Computed values

compound & space group & system & functional & remark & highest zone-center phonon frequency [cm⁻¹] & experiment \\
\hline
ordered Zn$_{0.5}$Hg$_{0.5}$Te & R3m, No. 160 & +1% biaxial strain in the (0001) plane & DFT (LDA) & without LO-TO splitting & 182 & - \\
ordered Si$_{0.5}$Ge$_{0.25}$Sn$_{0.25}$ & P$\bar{4}$m2, No. 115 & - & GFN1-xTB (tight binding) & without LO-TO splitting & 351 & - \\
MoZrHf$_2$O$_8$ & P2, No. 3 & - & PET-OMat-S (machine-learned potential) & without LO-TO splitting & 770 & - \\
rutile TiO$_2$ & - & +1.5% biaxial strain in the (001) plane & DFT-PBE & without LO-TO splitting & 744 & unstrained TiO2 (P42/mnm): highest zone-centre phonon = 828 cm⁻¹ (300 K, polarised Raman) \\
HgIr$_3$N & Pm$\bar{3}$m, No. 221 & - & PET-OMat-S (machine-learned potential) & without LO-TO splitting & 198 & - \\
Ag$_3$Pt & Pm$\bar{3}$m, No. 221 & - & DFT-PBEsol & without LO-TO splitting & 188 & - \\
wurtzite AlAs & P6$_3$mc, No. 186 & - & RPBE+D3 & without LO-TO splitting & 362 & AlAs (zinc blende, F-43m): highest zone-centre phonon = 363 cm⁻¹ (Raman) \\
Ce2SnSiO8 & I-4m2 & -2% biaxial strain in the (110) plane & SevenNet-0 (machine-learned potential) & without LO-TO splitting & 840 & - \\
AlGa$_2$BN$_4$ & P3m1, No. 156 & - & PET-OMAD-S (machine-learned potential) & without LO-TO splitting & 1097 & - \\
Al$_2$Pt & Fm$\bar{3}$m, No. 225 & on the lattice of PtIn2 & PET-OMat-S (machine-learned potential) & without LO-TO splitting & 151 & - \\
rock-salt ZrN & Fm-3m & -0.8% uniaxial strain along [001] & SevenNet-l3i5 (machine-learned potential) & without LO-TO splitting & 471 & - \\
ordered Al$_{0.75}$In$_{0.25}$As & P$\bar{4}$3m, No. 215 & on the lattice of InGa3As4 & GFN1-xTB (tight binding) & without LO-TO splitting & 314 & - \\